First-principles data

Within optB88-vdW, EuIr2Si2 (europium iridium silicide) [I4/mmm, #139] is found to have a lattice constant a of 4.128 Å and a lattice constant c of 10.173 Å. Experiment gives it a = 4.066, c = 10.022 Å (10 K, synchrotron powder diffraction). K2Mo2O7 (potassium dimolybdate) [P-1, #2] was studied in r2SCANh, where its lattice constant a equals 6.969 Å, its lattice constant b equals 7.229 Å, its lattice constant c equals 7.548 Å, its cell angle α equals 82.12 degrees, its cell angle β equals 68.36 degrees and its cell angle γ equals 85.73 degrees.